Benchmark for C5H8Cl8N6O4P6 (P-1)

Volume
- calculated, r²SCAN+rVV10: 15.03 Å³/atom
- experiment: 15.34 Å³/atom (120 K, diffraction)